Computed values

According to PBEsol, Ti5In4 [I4/mmm] has a volume of 18.5 Å³ per atom. According to HSE06, ScY3O6 [R-3] (+1.5% biaxial strain in the (10-10) plane) has a lattice constant c of 11.12 Å, a density of 4.736 g/cm³, a mean distance to the nearest neighbour of 2.164 Å, a shortest distance from O to its first shell of neighbours of 2.113 Å, a longest distance from O to its first shell of neighbours of 2.369 Å and a strain normal to the (10-10) plane of -1.144 %. At the SevenNet-l3i5+D3(BJ) (machine-learned potential) level, C4H12Br4FeAs [F-43m] shows a bulk modulus of 12 GPa. According to r2SCAN, TaS [P63/mmc] has an elastic constant C13 of 157.4 GPa, an elastic constant C33 of 346.1 GPa, an elastic constant C44 of 177.3 GPa, a Poisson's ratio (Hill average) of 0.287, a longitudinal speed of sound in a polycrystal of 5.484 km/s and a transverse speed of sound in a polycrystal of 2.999 km/s. According to PET-OMat-S (machine-learned potential), VMgSbO6 [Cm] has a volume of 12.2 Å³ per atom. According to PET-MAD-S 1.6 (machine-learned potential), AgCu2Au [I-4m2] has a lowest optical phonon at the zone centre (negative if imaginary) of 108.3 cm⁻¹. At the WC level, Ni3HfSi4 [Pm] (-4.5% biaxial strain in the (010) plane, other dimensions held) shows a density of states within about 0.2 eV of the Fermi level of 0.385 states/eV per atom. According to rVV10, C4H5BrN2O [P-1] has a lowest optical phonon at the zone centre (negative if imaginary) of 35.36 cm⁻¹. In the lab, unstrained SnGa5La3O14 (P321) shows a band gap of 4.6 eV (UV-vis absorption edge). According to HSE06, SnGa5La3O14 [P321] (-3% biaxial strain in the (0001) plane, other dimensions held) has a calculated band gap of 5.50 eV. According to r2SCAN, MnAl6Ge2 [P-62m] has an elastic constant C33 of 137.2 GPa, an elastic constant C44 of 55.34 GPa, a Poisson's ratio (Hill average) of 0.269, a longitudinal speed of sound in a polycrystal of 6.221 km/s, a transverse speed of sound in a polycrystal of 3.496 km/s and an elastic Debye temperature of 461.9 K. At the MACE-MPA-0 (machine-learned potential) level, FeNiAs [P-62m] (remark: not the ground state) shows a volume of 12.9 Å³ per atom. At the BEEF-vdW level, MnFe6Ni [Pmm2] shows a calculated band gap of 0.00 eV. At the PBEsol+D3(BJ)+U level, Cu3LaO4 [Pm-3n] (at 12 GPa) shows a density of states within about 0.4 eV of the Fermi level of 0.361 states/eV per atom. According to PBEsol+DMFT, Ti3YN4 [P6_3/mmc] has a largest lasting moment of a d shell in the paramagnet of 0.099 μB, a largest instantaneous moment of a d shell of 1.416 μB and a mass enhancement of the quasiparticles of 1.138. At the HSE12 level, InCa2 [P-62m] (on the lattice of Sr2In) shows an elastic constant C33 of 18.71 GPa, an elastic constant C44 of 15.03 GPa, a Poisson's ratio (Hill average) of 0.114, a longitudinal speed of sound in a polycrystal of 3.240 km/s, a transverse speed of sound in a polycrystal of 2.138 km/s and an elastic Debye temperature of 202.5 K. According to PET-OMat-S (machine-learned potential), PtSi [P63/mmc] has an elastic constant C44 of 59.11 GPa, a Poisson's ratio (Hill average) of 0.349, a longitudinal speed of sound in a polycrystal of 4.622 km/s, a transverse speed of sound in a polycrystal of 2.224 km/s and an elastic Debye temperature of 294.9 K. At the PBEsol level, HfAu2BaTe4 [I222] shows a hole mass (harmonic mean over directions) of 0.324 m_e. According to rev-vdW-DF2, Sb4MnSe8 [R-3m] (remark: doubtful: it includes the strain energy of another functional's geometry) has a formation energy of -0.21 eV per atom. At the r²SCAN+SOC level, FeMnCeGe2 [I-4m2] shows a magnetic moment of 1.05 μB per atom. At the r2SCAN level, La2Pd2Tl [P4/mbm] (at 4.5 GPa) (remark: doubtful) shows a density of states within about 0.2 eV of the Fermi level of 0.494 states/eV per atom. At the r2SCAN level, Ti4Mn2Rh4Au2Al3Ga [Fmm2] shows a lattice constant a of 8.478 Å, a lattice constant b of 8.493 Å, a lattice constant c of 12.59 Å, a density of 9.214 g/cm³, a mean distance to the nearest neighbour of 2.597 Å and a shortest distance from Al to its first shell of neighbours of 2.592 Å. According to r2SCAN, Pb3AlPd2 [Fmm2] has a formation energy of -0.21 eV per atom. At the r2SCAN level, Hg2CdS2Se [R3m] (-0.75% biaxial strain in the (0001) plane) shows an energy relative to the unstrained cell of 0.933 meV/atom and a mean in-plane stress, positive in tension of -0.672 GPa. At the PET-MAD-S 1.6+D3(BJ) (machine-learned potential) level, Hf2ZrBa3O9 [P4/mmm] (at 3 GPa) shows a volume of 14.3 Å³ per atom. At the PBEsol level, VNbZnO6 [Cm] shows a volume of 11.5 Å³ per atom. According to PBEsol+SOC, Al8Cu4Np [I4/mmm] (remark: doubtful) has a magnetic moment of 0.00 μB per atom. According to HSE06, NaCuBrI [P3m1] (on the lattice of AgCuBrI) has a calculated band gap of 2.97 eV. According to r2SCAN, SnIn4Ni3 [P4mm] (+2.25% uniaxial strain along [110]) has an energy relative to the unstrained cell of 2.367 meV/atom and a uniaxial stress, positive in tension of 1.880 GPa. As measured, BaSnO3 (cubic perovskite, Pm-3m) at ambient pressure has a smallest direct gap of 3.57 eV (single crystal, 300 K, STEM-EELS). According to DD-RSH-CAM, barium metastannate [R-3] (at 20 GPa) has a calculated smallest direct gap of 6.599 eV. At the PBEsol+DMFT level, Pt4Cu3Co [P4/mmm] shows a calculated band gap of 0.00 eV. At the HSE06 level, WTiRb2N4 [I-4] (remark: doubtful: the cell is unstable against strain in DFT) shows an elastic constant C44 of 3.13 GPa and a Poisson's ratio (Hill average) of 0.384. At the rev-vdW-DF2 level, Cs3RbI4 [Im-3m] shows a calculated band gap of 3.45 eV.